{"compound": "β-InSe", "space_group": "P63/mmc", "system": "Zr substituting for In, 1 in 16", "method": "HSE06+D3(BJ)", "remark": "doubtful: the k-mesh, or the interpolation on it, may be too coarse", "calculated max. energy gap near EF [eV]": 0.980, "net spin magnetisation per cell [μB]": 0.500, "highest spin magnetic moment among all atomic sites [μB]": 0.206, "measured": "undoped InSe (P63/mmc): band gap 1.34 eV (single crystal, 17 K, optical absorption edge)"}
{"compound": "Ga3P2As", "space_group": "P3m1", "system": "Cd substituting for Ga (site 4 of 6), 1 in 18", "method": "LDA", "calculated max. energy gap near EF [eV]": 0.644, "calculated HOMO-LUMO energy gap ΔEHL [eV]": 0.000}
{"compound": "TlCoB2O6", "space_group": "R-3", "system": "rhodium substituting for cobalt, substituted fraction x = 1/4", "method": "r2SCAN+rVV10", "calculated max. energy gap near EF [eV]": 1.633, "calculated HOMO-LUMO energy gap ΔEHL [eV]": 1.633}
{"compound": "InGaZnO4", "space_group": "R3m", "system": "H substituting for Ga, 1 in 4", "method": "HSE06", "calculated max. energy gap near EF [eV]": 2.201, "calculated HOMO-LUMO energy gap ΔEHL [eV]": 0.000, "net spin magnetisation per cell [μB]": 2, "highest spin magnetic moment among all atomic sites [μB]": 0.244, "measured": "undoped InGaZnO4 (R-3m): band gap 3.27 eV (powder, optical gap)"}
{"compound": "BaSrZnWO6", "space_group": "F-43m", "system": "neutral missing barium atom, supercell size: 40 atoms", "method": "HSE06", "remark": "doubtful: the run may have ended in a false, metastable or unconverged electronic or spin state", "calculated max. energy gap near EF [eV]": 4.263, "calculated HOMO-LUMO energy gap ΔEHL [eV]": 0.000, "highest spin magnetic moment among all atomic sites [μB]": 0.125, "measured": "undoped BaSrZnWO6 (Fm-3m): band gap 3.5 eV (powder, 295 K, diffuse reflectance)"}
{"compound": "Na3VO3S", "space_group": "R3c", "system": "niobium substituting for vanadium, substituted fraction x = 1/4", "method": "revPBE0", "calculated max. energy gap near EF [eV]": 5.196, "calculated HOMO-LUMO energy gap ΔEHL [eV]": 5.196}
{"compound": "In3GaSe4", "space_group": "P-6m2", "method": "DSH", "calculated max. energy gap near EF [eV]": 1.628, "calculated HOMO-LUMO energy gap ΔEHL [eV]": 1.628}
{"compound": "Sn2TeS6", "space_group": "P-31m", "system": "chlorine substituting for sulfur, substituted fraction x = 1/18", "method": "rVV10", "calculated max. energy gap near EF [eV]": 0.506, "calculated HOMO-LUMO energy gap ΔEHL [eV]": 0.000}
{"compound": "LaYTl2S4", "space_group": "P2/m", "method": "DD-r2SCANH", "calculated max. energy gap near EF [eV]": 2.636, "calculated HOMO-LUMO energy gap ΔEHL [eV]": 2.636}
{"compound": "LaGaOSe2", "space_group": "Pca21", "method": "DD-r2SCANH", "calculated max. energy gap near EF [eV]": 2.990, "calculated HOMO-LUMO energy gap ΔEHL [eV]": 2.990}
{"compound": "chalcopyrite AgGaS2", "space_group": "I-42d", "method": "evGW@r2SCAN", "calculated max. energy gap near EF [eV]": 2.359, "calculated HOMO-LUMO energy gap ΔEHL [eV]": 2.359, "measured": "band gap 2.7 eV (77 K, photoluminescence excitation)"}
{"compound": "wolframite-type ScNbO4", "method": "mBEEF", "calculated max. energy gap near EF [eV]": 4.010, "calculated HOMO-LUMO energy gap ΔEHL [eV]": 4.010, "measured": "band gap 4.8 eV (monoclinic wolframite-type, powder, UV-vis diffuse reflectance)"}